Simulation summary

LiCuO<sub>2</sub> in C2/m, no. 12 was studied in r²SCAN, where its theoretical lowest direct bandgap equals 1.13 eV.
a (331)-oriented Ta<sub>2</sub>MoIr surface in Fm-3m, no. 225 was studied in r²SCAN, where its γ<sub>surf</sub> equals 2.9 J/m^2.
Within HSE, TlYO<sub>3</sub> in R3c, no. 161 is found to have a theoretical E<sub>gap</sub> of 2.4 eV.
Within r²SCAN, a (110)-oriented stannite CuZn<sub>2</sub>InS<sub>4</sub> surface is found to have a γ<sub>surf</sub> of 0.5 J/m^2.
A neutral Ag vacancy in Ag2Ga2Se3S in C2 (Ag-rich) was studied in r2SCAN+rVV10, where its formation enthalpy equals 0.8 eV.
BaCu<sub>2</sub>GeS<sub>4</sub> in P3<sub>1</sub>21, no. 152 was studied in r2SCAN+rVV10, where its theoretical E<sub>gap</sub> equals 1.5 eV. As measured, it has a band gap of 2.49 eV (UV-vis diffuse reflectance).
Within HSE, Tl<sub>4</sub>TeCl<sub>2</sub> in I-42d, no. 122 is found to have a theoretical lowest direct bandgap of 1.72 eV and a bandgap calculated with spin–orbit coupling (SOC) of 1.17 eV.
Mn<sub>3</sub>SiO<sub>4</sub>F<sub>2</sub> in Pnma, no. 62 was studied in r2SCAN+U, where its G equals 42 GPa and its E equals 114 GPa.
Rb3Sn4 in Immm was studied in r²SCAN, where its G equals 9 GPa and its E equals 23 GPa.
perovskite YScO<sub>3</sub> was studied in r2SCAN+rVV10, where its heat of formation equals -3.9 eV/atom.
Within r²SCAN, a (001)-oriented Rh<sub>2</sub>Pt surface in Pnma, no. 62 is found to have a γ<sub>surf</sub> of 2.5 J/m^2.
BaIrAgH<sub>6</sub> in F-43m, no. 216 was studied in GGA-PBEsol, where its mean atomic volume equals 12 Å3/atom.
Within GGA-PBEsol, SrMg2Cd9 in I41/amd is found to have a D<sub>calc</sub> of 7.12 g cm⁻³, a decomposition energy ΔE<sub>d</sub> (compound minus competing phases) of -4 meV per atom and a DOS(E<sub>F</sub>) of 0.26 per eV per atom.
Ag2CdZn3Ga2S8 in P1 was studied in the study of doping limits (r2SCAN, against HSE06's band edges), where its n-type Fermi-level pinning position below the conduction band edge equals 0.727 eV and its VBM-referenced Fermi energy at the hole-doping limit equals 0.68 eV.
Within r²SCAN, Y<sub>2</sub>Mo<sub>2</sub>O<sub>7</sub> in Fd-3m, no. 227 is found to have a B<sub>0</sub> of 200 GPa.
a (017)-oriented Ca<sub>3</sub>Pd<sub>4</sub>As<sub>4</sub> surface in Immm, no. 71 was studied in r²SCAN, where its γ<sub>surf</sub> equals 0.8 J/m^2.
Within r²SCAN, Cu3Ga2(SeO3)6 in P21/c is found to have a largest atom-resolved magnetic moment of 0.67 Bohr magnetons, a volume magnetization μ<sub>0M</sub> of 0.00 T and an energy advantage of parallel spin alignment over the best alternative arrangement of -22 meV per magnetic atom.
TaNb<sub>2</sub>AlB<sub>8</sub> in P6/mmm, no. 191 was studied in r²SCAN, where its mean atomic volume equals 9 Å3/atom.
The (041) surface of Ti2Rh5Al in Pbam was studied in r²SCAN, where its γ<sub>surf</sub> equals 2.4 J/m^2.
GaMoO<sub>2</sub> in P2/c, no. 13 was studied in r2SCAN+rVV10, where its heat of formation equals -1.5 eV/atom.
Within HSE, Zn<sub>2</sub>InPN<sub>4</sub> in Pmn2<sub>1</sub>, no. 31 is found to have a net spin moment of 0.0 μB per atom.
Within r²SCAN, Ag2NiF4 in P21/c is found to have a net spin moment of 0.0 μB per atom.
Within the study of adsorption in HSE06 (starting from r2SCAN's structures), a (10-10)-oriented Hf<sub>6</sub>In<sub>2</sub>N surface in P-3m1, no. 164 is found to have a H adsorption energy (HSE06) of -1.09 eV, a N adsorption energy (HSE06) of -3.00 eV and a hydrogen adsorption energy minus nitrogen adsorption energy with the HSE06 hybrid functional of 1.91 eV.
Within r²SCAN, Zn2Ta2O7 in Fd-3m is found to have a G of 82 GPa and an E of 210 GPa.
Ca<sub>2</sub>CdP<sub>2</sub> in Cmc2<sub>1</sub>, no. 36 was studied in HSE06+D3, where its net spin moment equals 0.0 μB per atom.
Within r²SCAN, MgSn(BO3)2 in R-3 is found to have an energy of the self-trapped electron level below the conduction band edge of 2.20 eV, a self-trapping energy E<sub>ST</sub> for electrons of 0.65 eV and an electron self-trapping energy at a metal or metalloid site of 0.65 eV.
Within r²SCAN, a neutral Se-site vacancy in AgInTeSe in I2<sub>1</sub>2<sub>1</sub>2<sub>1</sub>, no. 24 is found to have a total magnetic moment change ΔM upon vacancy formation of 0.00 Bohr magnetons.
Within HSE, zircon-type DyAsO<sub>4</sub> (remark: 4f levels left out) is found to have a theoretical lowest direct bandgap of 6.05 eV.
Within the study of adsorption in HSE06+D4 (starting from r2SCAN's structures), a (110)-oriented chalcopyrite-type BeSiP<sub>2</sub> surface is found to have a HSE06-D4 adsorption energy of CO of -0.86 eV.
Within the study of adsorption in HSE06 (starting from r2SCAN+rVV10's structures), the (100) surface of LaAs2P3 in P21/m is found to have an O adsorption energy (HSE06) of -0.08 eV, a S adsorption energy (HSE06) of -0.37 eV and an oxygen adsorption energy minus sulfur adsorption energy with the HSE06 hybrid functional of 0.293 eV.
HgGa4As4S in R3m was studied in HSE, where its theoretical lowest direct bandgap equals 1.16 eV and its bandgap calculated with spin–orbit coupling (SOC) equals 1.05 eV.
Within r2SCAN+U, Ti<sub>2</sub>Si<sub>2</sub>O<sub>7</sub> in C2/m, no. 12 is found to have a net spin moment of 0.0 μB per atom.